First-principles data

compound	space group	theory	result	experimental value
ScOBr	C2/m	r²SCAN+D4	electron effective mass for density of states calculations 5.29 mₑ; minimum CB to CB+1 separation ΔE<sub>min</sub> around the CBM 0.01 eV; m*<sub>e</sub> along the lightest axis 1.35 mₑ; splitting between the lowest and next conduction bands at the conduction band minimum 0.04 eV; hole density-of-states effective mass 4.91 mₑ; closest approach in energy of the top valence band to the next lower band around the VBM 0.00 eV	-
NaGaO2	R-3m	HSE06	formation energy -1.89 eV/atom	-
hexagonal KZnSb	No. 194	r²SCAN+rVV10	bulk modulus B 30 GPa	-
hexagonal BeSe	No. 194	HSE06	calculated band gap 1.04 eV	BeSe (adamantine, F-43m): band gap = 4.3 eV (300 K)
K4CdP2	R-3m	r²SCAN+rVV10	magnetic moment 0.00 μ_B/atom	-
Heusler Fe<sub>2</sub>VAl	-	r2SCAN	formation energy -0.26 eV/atom	-
tetragonal KLiTe	No. 129	r2SCAN	magnetic moment 0.00 μ_B/atom	-
rhombohedral Ca<sub>2</sub>SbBr	No. 166	HSE06	calculated band gap 1.54 eV	-
orthorhombic CsPbI<sub>3</sub>	No. 63	r²SCAN+rVV10	m<sub>h</sub>* along the heaviest direction 0.87 mₑ; splitting between the top two valence bands at the VBM 0.37 eV; minimum CB to CB+1 separation ΔE<sub>min</sub> around the CBM 0.01 eV; closest approach in energy of the top valence band to the next lower band around the VBM 0.27 eV	-
PtHg	P4/mmm	linear response in r²SCAN	r2SCAN electron-phonon coupling strength 0.19	-
tetragonal CeIn	No. 123	LDA	formation energy -0.36 eV/atom	-
rhombohedral Na<sub>4</sub>BeAs<sub>2</sub>	No. 166	r²SCAN+rVV10	magnetic moment 0.00 μ_B/atom	-
NaInO2	R-3m	HSE06	calculated direct gap E<sub>g</sub>^dir 3.67 eV	band gap = 3.9 eV (rhombohedral delafossite, powder, diffuse reflectance spectroscopy)
cubic YbNiH<sub>3</sub>	No. 221	r2SCAN	mass per unit volume 9.22 g cm⁻³; energy relative to competing phases 15 meV/atom; cohesive energy (E<sub>coh</sub>) 3.28 eV/atom; electronic DOS g(E<sub>F</sub>) 0.41 per eV per atom	-
A15 Nb<sub>3</sub>Al	No. 223	r2SCAN	volume per atom 17.4 Å^3/atom	-
cubic InAl<sub>3</sub>	No. 221	PBEsol, Reuss's bound at 300 K	PBEsol Reuss bulk modulus K<sub>R</sub> at 300 K 58 GPa	-